Calculated properties

Calculations on monoclinic Zr6GeTa2O18 (P21, #4) with r2SCAN yield a calculated density of 6.09 g/cm^3, a decomposition energy (negative if stable) of 48 meV per atom and an E_coh of 7.24 eV per atom.
Calculations on the (20-23) facet of hexagonal Re2C (P63/mmc, #194) with r2SCAN yield a work function φ of 5.0 eV.
With r2SCAN, we obtain for Li6InN3 (Pnma) a shear modulus of 59 GPa and a modulus of elasticity of 141 GPa.
With r2SCAN, we obtain for monoclinic Ca2C3 (C2/m, #12) a bulk modulus of 85 GPa. In experiments on it, the bulk modulus is 84 GPa (monoclinic C2/m, synchrotron powder XRD on decompression).
Calculations on the (112) facet of tetragonal Pt2NiNb (I4/mmm, #139) with RPBE yield a ΔE_H (RPBE) of -0.36 eV.
With r2SCAN, we obtain for cubic CuW7C8 (Fm-3m, #225) (spin-paired calculation) a mean atomic volume of 10 Å³ per atom.
Calculations on orthorhombic PtZr2C (Cmcm, #63) with PBEsol yield a ΔEf of -0.9 eV per atom.
Calculations on rhombohedral HoNaSe2 (R-3m, #166) with r2SCAN+rVV10 yield a mean atomic volume of 25 Å³ per atom.
With r2SCAN, we obtain for the (011) surface of SrNiO3 (Pnma) (no spin) an IP of 4.5 eV.
Calculations on trigonal GdW3N72 (P3, #143) with r2SCAN+rVV10 (remark: the magnetic order is undecided) yield a largest local moment of 6.84 Bohr magnetons, a magnetic polarization J of 0.10 T and an energy of the lowest non-ferromagnetic order relative to the ferromagnetic state of 0.0 meV per magnetic atom.
With r2SCAN+rVV10, we obtain for tetragonal Cs5HI4 (P4/m, #83) a total magnetic moment per atom of 0.0 Bohr magnetons per atom.
With G0W0 from r2SCAN, before the exciton, we obtain for ZnBe4Se5 (P21) a one-shot GW bandgap before subtracting the exciton binding energy of 4.67 eV.
With r2SCAN, we obtain for tetragonal Al2GaInSb4 (I-42m, #121) a shear modulus of 30 GPa and a modulus of elasticity of 76 GPa.
With r2SCAN+rVV10, we obtain for α-SnTe a calculated density of 6.40 g/cm^3, a decomposition energy (negative if stable) of -40 meV per atom and an E_coh of 3.27 eV per atom. Experiment gives SnTe (Fm-3m) a cohesive energy of 568 kJ/mol, or 2.94 eV per atom (heats of formation). Experiment gives SnTe (β, cubic, Fm-3m) a density of 6.445 g/cm³.
Calculations on triclinic Nb20TaSc2S40 (P-1, #2) with LDA yield a bulk modulus of 70 GPa.
Calculations on triclinic Ba2As2O7 (P-1, #2) with HSE06 with spin-orbit coupling where it matters, at 300 K yield an electron density-of-states effective mass (HSE06) of 0.48 m_0.
Calculations on rock-salt SrO (Fm-3m, #225) (start: r²SCAN) with GW (G0W0 from r2SCAN) yield a calculated band gap of 5.6 eV. When it is measured, the band gap is 5.7 eV.
With r2SCAN+rVV10, we obtain for LaCo2B2 (I4/mmm) a bulk modulus of 148 GPa.
With r2SCAN, we obtain for a neutral copper monovacancy (V_Cu) in triclinic RhCu6La7O21 (P-1, #2) (Cu-rich) an E_form of 2.8 eV.
With r2SCAN, we obtain for cubic Ni (Pm-3n, #223) a mean atomic volume of 11 Å³ per atom. As measured, Ni (Fm-3m) has a volume of 10.94 Å³/atom (diffraction).
Calculations on cubic In2SiF6 (Fm-3m, #225) with r2SCAN yield a hole self-trapping energy of 1.99 eV and a position of the hole polaron level relative to the valence band edge of 4.22 eV.
With r2SCAN, we obtain for KC5 (Pmmm) a ΔEf of 0.0 eV per atom.
Calculations on the (010) facet of beta-VLi3O4 with PBEsol yield a surface energy per unit area of 0.5 J/m^2.
With a learned potential (on structures that it relaxed and DFT didn't), we obtain for Sc2MgSe4 spinel (ion: Mg, by: vacancy, directions: 1) a diffusion barrier of magnesium vacancies along the easiest route, computed with a machine-learning force field (MLFF) of 0.42 eV.